Benchmark for BaNi2P2 (I4/mmm)

Band gap. Calculations give 0.00 eV with optPBE-vdW, 0.00 eV with DFT-LDA, 0.00 eV with vdW-DF, 0.00 eV with DFT (PBE), 0.00 eV with r2SCAN meta-GGA, 0.00 eV with vdW-DF3-opt1, 0.00 eV with DFT (PBEsol), 0.00 eV with revPBE, 0.00 eV with HSE06 hybrid DFT, 0.00 eV with AM05, 0.00 eV with r2SCAN+rVV10, 0.00 eV with PBEsol+SOC, 0.00 eV with WC and 0.00 eV with vdW-DF-C09. Measurements give 0 eV (122 type, a metal, no gap).

Lattice constant c. Calculations give 11.96 Å with DFT (PBE), 12.01 Å with r2SCAN meta-GGA and 11.85 Å with DFT (PBEsol). In the lab it is 11.82 Å.

Lattice constant a. Calculations give 3.953 Å with DFT (PBE), 3.86 Å with DFT (PBEsol) and 3.91 Å with r2SCAN meta-GGA. In the lab it is 3.947 Å.

Superconducting temperature. Calculations give 3.8 K with r2SCAN, by McMillan's formula, 3.7 K with anisotropic Eliashberg theory in r2SCAN, 3.4 K with r2SCAN meta-GGA, 4 K with r2SCAN, by Allen and Dynes formula and 3.4 K with isotropic Eliashberg theory in r2SCAN. Experiment gives 2.5 K (by dc magnetisation, on a polycrystal), 3 K and 4 K (122 type, approximate).